Computed values

Task: estimate the PET-OMat-S (machine-learned potential) result for InSc2YN4 (Pmmm).
Answer: average volume per atom 12.8 Å^3/atom

Task: estimate the optB88-vdW result for ZnRuHf2 (P4/mmm).
Answer: average volume per atom 17.4 Å^3/atom

Task: estimate the PET-OMAD-S (machine-learned potential) result for ordered Sn0.5Ge0.25Si0.25O2 (C2/m).
Answer: average volume per atom 10.3 Å^3/atom

Q: What does r2SCAN+rVV10 give for NbYO4 (Cmc21)?
A: The average volume per atom is 12.9 Å^3/atom.
In the lab, NbYO4 (C2/c) shows a volume of 12.36 Å³/atom (diffraction).

Q: What does r²SCAN give for PbAuNaTe2 (P2/c)?
A: The average volume per atom is 32.5 Å^3/atom.

Q: What does r²SCAN give for Ga2Mn2Ge (P-3m1)?
A: The average volume per atom is 15.3 Å^3/atom.

Q: What does SOGGA11 give for PtSr3O4 (I4/mmm)?
A: The average volume per atom is 16.6 Å^3/atom.

Q: What does r²SCAN give for LaZnCd (P63/mmc)?
A: The average volume per atom is 24.9 Å^3/atom.

Task: estimate the PBEsol result for AgZnSbO4 (I-4).
Answer: average volume per atom 16.1 Å^3/atom

Task: estimate the PBEsol result for ordered Sn0.125Ge0.75Si0.125 (P3m1) (at 1.5 GPa).
Answer: average volume per atom 23.3 Å^3/atom

Task: estimate the PBEsol result for VInO4-V (-0.75% biaxial strain in the (100) plane).
Answer: average volume per atom 10.9 Å^3/atom
When unstrained VInO4 (Cmcm) is measured, the volume is 13.53 Å³/atom (diffraction).

Q: What does MACE-MPA-0 (machine-learned potential) give for GaMo (Cmcm)?
A: The average volume per atom is 15.2 Å^3/atom.

Task: estimate the mBEEF result for CaAl2C2 (P-3m1) (-2.4% biaxial strain in the (0001) plane).
Answer: average volume per atom 12.5 Å^3/atom

Task: estimate the r²SCAN result for Ba2CN2BrI (Cm).
Answer: average volume per atom 29.3 Å^3/atom

Q: What does MACE-MPA-0 (machine-learned potential) give for FeMn2CrTi2 (C2/m)?
A: The average volume per atom is 13.0 Å^3/atom.

Q: What does r²SCAN give for CrTaNb (Imma)?
A: The average volume per atom is 16.4 Å^3/atom.